Simulation summary

PbPd$_5$ (space group #155) by SCAN+rVV10 → theoretical E$_{gap}$ 0.00 eV
CdLi$_2$GeSe$_2$Te$_2$ (space group #42) by DFT-HSE06 → theoretical E$_{gap}$ 1.42 eV
ordered KNa$_{0.5}$Li$_{0.5}$ZnTe$_2$ (space group #21) by DFT-HSE06 → theoretical E$_{gap}$ 2.12 eV
Ti$_2$MgO$_5$ (space group #59) by DSH → theoretical E$_{gap}$ 6.45 eV; vs experiment: Ti2MgO5 (alloy, Cmcm): band gap 3.4 eV
KCsO (space group #160) by TASK → theoretical E$_{gap}$ 3.29 eV
CuPtAsS$_2$ (space group #36), using the PtCuPS$_2$ cell parameters by DFT-r2SCAN → theoretical E$_{gap}$ 0.00 eV
AlGaBP$_3$ (space group #156), under 8 GPa by MS1 → theoretical E$_{gap}$ 1.21 eV
In$_3$Cd$_2$NaBa$_6$ (space group #71) by BEEF-vdW → theoretical E$_{gap}$ 0.00 eV
CaTiO3 (space group R3c) by DFT-HSE06 → theoretical E$_{gap}$ 4.40 eV; vs experiment: CaTiO3 (orthorhombic, Pnma): band gap 3.6 eV
ordered In$_{0.5}$Al$_{0.5}$S (space group #2) by DFT-HSE06 → theoretical E$_{gap}$ 0.85 eV
CuZrHf (space group #107) by DFT-HSE06 → theoretical E$_{gap}$ 0.00 eV
Hg$_4$SnSe$_2$Te$_3$ (space group #8) by DFT-HSE06 → theoretical E$_{gap}$ 0.00 eV
AlHfIr2 (space group Fm-3m), on the lattice of MgHfIr2 by DFT-PBEsol → theoretical E$_{gap}$ 0.00 eV
M-YTaO4 (space group C2/c), at 3 GPa by DSH → theoretical E$_{gap}$ 6.84 eV; vs experiment: YTaO4 (C2/c) at ambient pressure: optical gap 5.0 eV (single crystal, absorption edge from Tauc plots of polarized transmittance)
Sc$_2$S$_3$ (space group #12), -0.75% axial strain in the [010] direction by DFT-HSE06 → theoretical E$_{gap}$ 2.03 eV; vs experiment: unstrained Sc2S3 (Fddd): band gap 2.8 eV
In$_2$Ti$_6$N (space group #225) by rev-vdW-DF2 → theoretical E$_{gap}$ 0.00 eV
SrCaPd2Au8 (space group Imm2) by WC → theoretical E$_{gap}$ 0.00 eV
sphalerite ZnTe, +1.5% shear, axes [001] and [110] by DFT-PBEsol → theoretical E$_{gap}$ 1.18 eV; vs experiment: unstrained ZnTe (sphalerite, F-43m): band gap 2.25 eV (at Γ)
ordered Al$_{0.25}$In$_{0.75}$As$_{0.25}$Sb$_{0.75}$ (space group #25) by HISS+SOC → theoretical E$_{gap}$ 0.69 eV
InS (space group #63) by HSE12 → theoretical E$_{gap}$ 0.00 eV; vs experiment: InS (orthorhombic, Pnnm): band gap 1.9 eV
BaSrMgAs2 (space group Cmc21), at 1 GPa by HISS+SOC → theoretical E$_{gap}$ 1.67 eV
NiFe$_2$Mn$_2$ (space group #107), under uniaxial strain of +1% in the [001] direction, other dimensions fixed by DFT-HSE06 → theoretical E$_{gap}$ 0.00 eV
ordered ZrS$_{0.5}$Se$_{1.25}$Te$_{0.25}$ (space group #156) by r2SCAN+rVV10 → theoretical E$_{gap}$ 0.00 eV
YSI (space group #59) by DD-r2SCANH → theoretical E$_{gap}$ 4.51 eV